Computed values

Calculations on MgK2Rb2P2 (space group R-3m) with HSE06 hybrid DFT yield a calculated minimum vertical gap between the valence and conduction bands of 1.25 eV. Calculations on Na2SeO4 (space group Fddd) with HSE06 hybrid DFT yield a calculated minimum vertical gap between the valence and conduction bands of 5.77 eV. Calculations on Hg2SO4 (space group C2) with HSE06 hybrid DFT yield a calculated minimum vertical gap between the valence and conduction bands of 3.57 eV, a density ρ of 6.30 g cm⁻³ and an E_hull (compound itself excluded from the hull) of 20 meV/atom. With HSE06 hybrid DFT, we obtain for KSeO2F (space group P2_1/m) a calculated minimum vertical gap between the valence and conduction bands of 4.80 eV. Calculations on InTlS2 (space group I-42d) with HSE06 hybrid DFT yield a calculated minimum vertical gap between the valence and conduction bands of 3.18 eV. Experimentally, InTlS2 (layered, C2/c) has a smallest direct gap of 2.58 eV (10 K, absorption and reflection spectroscopy). With HSE06 hybrid DFT, we obtain for PbAg2SeI2 (space group R3m) a calculated minimum vertical gap between the valence and conduction bands of 1.21 eV. With HSE06 hybrid DFT, we obtain for Cu2GeS3 (space group C2221) (no spin) a calculated minimum vertical gap between the valence and conduction bands of 1.44 eV and a density ρ of 4.39 g cm⁻³. When Cu2GeS3 (Cc) is measured, the band gap is 1.59 eV (exciton photoluminescence). When Cu2GeS3 (diamond type) is measured, the density is 4.36 g/cm³. With r2SCAN meta-GGA, we obtain for CuTlS (space group P4/nmm) a calculated minimum vertical gap between the valence and conduction bands of 0.81 eV. With HSE06 hybrid DFT, we obtain for NbAgS2 (space group P6_3/mmc) a calculated minimum vertical gap between the valence and conduction bands of 1.02 eV. With HSE06 hybrid DFT, we obtain for TlPO3 (space group P-42_1c) a calculated minimum vertical gap between the valence and conduction bands of 4.83 eV and a calculated E_gap with SO coupling of 4.48 eV. Calculations on SrBa5C12O12N12 (space group R3) with HSE06 hybrid DFT yield a calculated minimum vertical gap between the valence and conduction bands of 6.04 eV. With HSE06 hybrid DFT, we obtain for ZnTl2F4 (space group I4/mmm) a calculated minimum vertical gap between the valence and conduction bands of 4.79 eV. Calculations on Sr3As2O8 (space group R-3m) with r2SCAN meta-GGA yield a calculated minimum vertical gap between the valence and conduction bands of 5.10 eV. With HSE06 hybrid DFT, we obtain for BaOHF (space group Pmn2_1) a calculated minimum vertical gap between the valence and conduction bands of 6.25 eV. With HSE06 hybrid DFT, we obtain for BiTeI (space group Pnma) a calculated minimum vertical gap between the valence and conduction bands of 1.77 eV. Measurements on BiTeI (P-3m1) find a band gap of 0.38 eV. With HSE06 hybrid DFT, we obtain for ZrK2H6 (space group P-62m) a calculated minimum vertical gap between the valence and conduction bands of 4.99 eV. With HSE06 hybrid DFT, we obtain for Rb2Li2ZrTe4 (space group Ibam) a calculated minimum vertical gap between the valence and conduction bands of 2.55 eV. With r2SCAN meta-GGA, we obtain for TiNd2O2N2 (space group Cmce) (spin-restricted) (remark: 4f levels left out) a calculated minimum vertical gap between the valence and conduction bands of 0.60 eV. Calculations on KBF4 (space group F-43m) with HSE06 hybrid DFT yield a calculated minimum vertical gap between the valence and conduction bands of 9.41 eV. Calculations on NaI·2H2O (space group P-1) with HSE06 hybrid DFT yield a calculated minimum vertical gap between the valence and conduction bands of 4.96 eV. With HSE06 hybrid DFT, we obtain for In2Hg3Se6 (space group Cm) a calculated minimum vertical gap between the valence and conduction bands of 0.81 eV. With HSE06 hybrid DFT, we obtain for TlI (space group P6_3/mmc) a calculated minimum vertical gap between the valence and conduction bands of 2.39 eV. Experiment gives TlI (Cmcm) a band gap of 2.79 eV. Calculations on VCdAgO4 (space group Cmcm) with HSE06 hybrid DFT yield a calculated minimum vertical gap between the valence and conduction bands of 3.79 eV. Calculations on PbSrO2 (space group C2/c) with HSE06 hybrid DFT yield a calculated minimum vertical gap between the valence and conduction bands of 2.24 eV. With HSE06 hybrid DFT, we obtain for BaAl2Ge2O8 (space group P-31c) a calculated minimum vertical gap between the valence and conduction bands of 5.66 eV. With HSE06 hybrid DFT, we obtain for AgCa2LiAs2 (space group Pmc2_1) a calculated minimum vertical gap between the valence and conduction bands of 1.26 eV. Calculations on BeLiP (space group P4/nmm) with HSE06 hybrid DFT yield a calculated minimum vertical gap between the valence and conduction bands of 2.24 eV. With HSE06 hybrid DFT, we obtain for KCrF3 (space group I4/mcm) a calculated minimum vertical gap between the valence and conduction bands of 3.49 eV. Calculations on Nb2ZrO6F2 (space group Cm) with HSE06 hybrid DFT yield a calculated minimum vertical gap between the valence and conduction bands of 3.33 eV. Calculations on tetragonal NbO5P with HSE06 hybrid DFT yield a calculated minimum vertical gap between the valence and conduction bands of 5.20 eV. Calculations on Cs3Bi2Br9 (space group P-3m1) with HSE06 hybrid DFT yield a calculated minimum vertical gap between the valence and conduction bands of 3.14 eV. Experiment gives Cs3Bi2Br9 (P-3m1) an optical gap of 2.66 eV (powder, diffuse reflectance). With HSE06 hybrid DFT, we obtain for ZrNbS6 (space group Pm) a calculated minimum vertical gap between the valence and conduction bands of 1.30 eV.